Calculated properties

* cadmium zinc selenide (CdZn4Se5) [#119]: PET-OMat-S (machine-learned potential) atomic volume 24.8 A^3/atom
* gallium aluminum arsenide (Ga5AlAs6) [#156], biaxially strained by +2.4% in the (0001) plane: PET-OMAD-S (machine-learned potential) atomic volume 23.6 A^3/atom
* zirconium sulfide (Zr3S4) [#65], biaxially strained by +3% in the (100) plane: PBE atomic volume 20.3 A^3/atom
* GeC4Si3 [P3m1]: CHGNet 0.3.0 (machine-learned potential) atomic volume 11.1 A^3/atom
* bütschliite K2CaC2O6, biaxially strained by -1.5% in the (0001) plane: MACE-MPA-0 (machine-learned potential) atomic volume 14.5 A^3/atom; vs experimental value: unstrained K2CaC2O6 (R-3m): volume = 13.83 Å³/atom (diffraction)
* zinc-blende ZnS [#216]: PBE atomic volume 20.2 A^3/atom; vs experimental value: volume = 19.09 Å³/atom (diffraction)
* cubic NbN: PBEsol atomic volume 10.5 A^3/atom; vs experimental value: volume = 10.47 Å³/atom (diffraction)
* antifluorite Mg2Pb: PBEsol atomic volume 26.5 A^3/atom; vs experimental value: volume = 26.62 Å³/atom (diffraction)
* In5PSb4 [#160], [0001] axis strained uniaxially by -0.75%: PBE atomic volume 34.3 A^3/atom
* hafnium titanium nitride (Hf2Ti3N5) [#12], [001] axis strained uniaxially by +0.75%: PET-OMat-S (machine-learned potential) atomic volume 10.6 A^3/atom
* LiZnAuSn intermetallic [#216], external pressure of 4.5 GPa: PET-OMAD-S (machine-learned potential) atomic volume 16.2 A^3/atom
* ScInN2 [P4/mmm], at 3 GPa: SevenNet-l3i5 (machine-learned potential) atomic volume 12.1 A^3/atom
* rubidium bismuth telluride (RbBiTe2) [#194]: r2SCAN+SOC atomic volume 39.4 A^3/atom
* orthorhombic MgGeN2 [Pna21], +1% uniaxial strain along [010]: PET-OMat-S (machine-learned potential) atomic volume 12.1 A^3/atom
* rock-salt PbSe [Fm-3m]: PBEsol atomic volume 28.4 A^3/atom; vs experimental value: volume = 28.67 Å³/atom (298 K, diffraction)
* zirconium manganese cobalt telluride (Zr12MnCoTe4) [#189], biaxially strained by +3% in the (0001) plane: SevenNet-0 (machine-learned potential) atomic volume 22.1 A^3/atom
* sodium oxide (Na2O) [#224]: PBE atomic volume 21.8 A^3/atom; vs experimental value: Na2O (Fm-3m): volume = 14.25 Å³/atom (diffraction)
* FePd3Cu3Al intermetallic [#115], biaxially strained by +2.4% in the (001) plane: PET-OMat-S (machine-learned potential) atomic volume 13.7 A^3/atom
* 39R-SiC [R3m], +4.5% biaxial strain in the (0001) plane: PET-OMAD-S (machine-learned potential) atomic volume 11.2 A^3/atom; vs experimental value: unstrained SiC (P3m1): volume = 10.33 Å³/atom (diffraction)
* SrCa6Sn [P4/mmm]: LDA atomic volume 34.1 A^3/atom
* Ni3Cu3Sn2 intermetallic [#25], external pressure of 4 GPa: PBE atomic volume 13.3 A^3/atom
* SiPb [#194]: PBEsol atomic volume 24.3 A^3/atom
* CaSrZr2O6 [P4/mmm]: PET-OMAD-S (machine-learned potential) atomic volume 13.9 A^3/atom
* GaInAsSb [P3m1], +0.75% biaxial strain in the (0001) plane: PBE atomic volume 30.2 A^3/atom
* pyrochlore Cd2Ta2O7, [110] axis strained uniaxially by +3%: MACE-MPA-0 (machine-learned potential) atomic volume 13.4 A^3/atom; vs experimental value: unstrained Cd2Ta2O7 (Fd-3m): volume = 12.71 Å³/atom (diffraction)
* ScAl4BN6 [#156]: PBEsol atomic volume 10.3 A^3/atom
* simple cubic Bi: PBE+D4 atomic volume 33.8 A^3/atom; vs experimental value: Bi (R-3m): volume = 34.99 Å³/atom (4 K, diffraction)
* Sn2GeSi [#25], biaxially strained by -0.75% in the (001) plane: PET-MAD-S 1.6 (machine-learned potential) atomic volume 27.8 A^3/atom
* SnGeC12 [R3m]: GFN1-xTB (tight binding) atomic volume 7.5 A^3/atom
* BaEu3F4Cl4 [#99]: PBE+U atomic volume 21.3 A^3/atom
* anatase-type SnO2 [#141], [001] axis strained uniaxially by +1%: PET-OMat-S (machine-learned potential) atomic volume 14.3 A^3/atom; vs experimental value: unstrained SnO2 (P42/mnm): volume = 11.92 Å³/atom (diffraction)
* BaMnPAs [#139], biaxially strained by +0.8% in the (110) plane: PBEsol atomic volume 22.4 A^3/atom